1. tetragonal Na$_{2}$Mn$_{2}$AsSb (P4mm): HSEsol maximum atom-resolved spin moment 4.128 μ_B
2. orthorhombic RbNiHfO$_{4}$ (Imm2): PBE+U maximum atom-resolved spin moment 2.090 μ_B
3. rhombohedral Mn$_{4}$Te$_{3}$Se (R-3m): DFT-PBEsol maximum atom-resolved spin moment 3.937 μ_B
4. monoclinic Na$_{3}$LiV$_{2}$O$_{6}$ (C2/c): PBE+U maximum atom-resolved spin moment 1.050 μ_B
5. orthorhombic CaAlMn$_{2}$Bi$_{4}$ (Pmm2), same cell size and shape as CaMgMn$_{2}$Bi$_{4}$: DFT (LDA) maximum atom-resolved spin moment 3.025 μ_B
6. cubic Y$_{11}$OsFe$_{3}$ (Fm-3m): DFT-PBE maximum atom-resolved spin moment 2.010 μ_B
7. TiBr$_{3}$, free-standing 2D crystal: DFT-PBEsol maximum atom-resolved spin moment 0.740 μ_B
8. rhombohedral MnFeBr$_{6}$ (R3), (0001) plane strained biaxially by +3.6%: DFT-r2SCAN maximum atom-resolved spin moment 3.869 μ_B
9. cubic RuCu$_{2}$ (Fm-3m): DFT-PBEsol maximum atom-resolved spin moment 1.200 μ_B
10. hexagonal Hf$_{2}$Cr$_{3}$Si (P6$_{3}$/mmc): DFT-PBE maximum atom-resolved spin moment 0.000 μ_B
11. FePO$_{4}$-II, alternating spin-up and spin-down (001) planes: rSCAN maximum atom-resolved spin moment 4.149 μ_B; vs experiment: FePO4 (Pnma): ordered moment = 4.15 μB (for Fe, at 2 K, by neutron diffraction, on a powder)
12. LuCrO3 (R-3), constrained to the LaCrO3 lattice: DFT-PBE maximum atom-resolved spin moment 2.714 μ_B; vs experiment: unstrained LuCrO3 (orthorhombic perovskite, Pnma): ordered moment = 2.5 μB (for Cr, neutron diffraction)
13. Mg3CoGe2O8 (P21/c): DFT-r2SCAN maximum atom-resolved spin moment 2.690 μ_B
14. trigonal GdYbAl$_{2}$O$_{6}$ (P-3m1), at 5 GPa: DFT-PBEsol (remark: 4f moments left out) maximum atom-resolved spin moment 6.764 μ_B
15. trigonal V$_{3}$MnFeGe$_{3}$ (P-31m): DFT-PBE maximum atom-resolved spin moment 2.080 μ_B
16. LiGdOS (P4/nmm), +0.5% biaxial strain in the (001) plane: DFT-PBE maximum atom-resolved spin moment 6.771 μ_B, strain energy E$_{s}$ 0.317 meV per atom, average in-plane stress (σ$_{xx}$ + σ$_{yy}$)/2 (tensile > 0) 0.824 GPa
17. Mn2CoPO7 (Cm): PBE+U maximum atom-resolved spin moment 3.880 μ_B
18. KCo3F10 (Pma2): PBE+U maximum atom-resolved spin moment 3.230 μ_B
19. MgCd2CoO4 (Cm), -4.5% uniaxial strain along [001], other dimensions held: HSEsol maximum atom-resolved spin moment 2.407 μ_B
20. cubic NaMnH$_{3}$ (Pm-3m), (111) plane strained biaxially by +0.75%: DFT-HSE06 (remark: not the ground state) maximum atom-resolved spin moment 4.203 μ_B
21. Sr2CuTeO6 (I4/m): DFT-PBE maximum atom-resolved spin moment 0.736 μ_B; vs experiment: ordered moment = 0.69 μB (for Cu, at 1.5 K, by neutron diffraction)
22. tetragonal LiMg$_{6}$MnO$_{8}$ (P4/mmm): DFT-HSE06 maximum atom-resolved spin moment 3.344 μ_B
23. tetragonal MnFe$_{2}$Al (I4/mmm): DFT-HSE06 maximum atom-resolved spin moment 3.198 μ_B
24. ScBi2FeO6 (R3), +0.75% uniaxial strain along [0001]: DFT-PBE (remark: not the ground state) maximum atom-resolved spin moment 4.138 μ_B
25. orthorhombic Cr$_{2}$GeO$_{4}$F$_{2}$ (Pnma), same cell size and shape as V$_{2}$GeO$_{4}$F$_{2}$: vdW-DF-C09 maximum atom-resolved spin moment 2.763 μ_B
26. rhombohedral InAlCuO$_{4}$ (R3m): DFT-HSE06 maximum atom-resolved spin moment 0.792 μ_B
27. tetragonal CaFe$_{2}$S$_{4}$ (I4$_{1}$/amd), at 9 GPa: DFT-PBE maximum atom-resolved spin moment 0.956 μ_B
28. Fe3Co2Ni (P4/mmm), +3% uniaxial strain along [001]: DFT-r2SCAN maximum atom-resolved spin moment 2.983 μ_B
29. orthorhombic FeOF (Pmn2$_{1}$), (001) plane strained biaxially by -2.4%: PBEsol+U maximum atom-resolved spin moment 4.214 μ_B; vs experiment: unstrained FeOF (P42/mnm): ordered moment = 4.8 μB (for Fe, 4.2 K)
30. Eu3Sb5O12 (I-43m): r²SCAN+D4 maximum atom-resolved spin moment 5.896 μ_B
31. CoF11Hf2Na (C2/m): PBE+U maximum atom-resolved spin moment 2.820 μ_B
32. cubic LiMn$_{2}$Se$_{4}$ (Fd-3m): DFT-HSE06 maximum atom-resolved spin moment 3.999 μ_B